Calculations on MgZn5S5Se [Cm] with r²SCAN yield an energy of formation of -1.1 eV/atom.
With DD-r²SCANH, we obtain for w-boron nitride (-4.5% uniaxial deformation along [11-20], cell otherwise fixed) a calculated smallest direct gap of 10.45 eV. In the lab, BN (hexagonal (layered), P63/mmc) shows a smallest direct gap of 6.42 eV (film, 300 K, photocurrent excitation spectroscopy).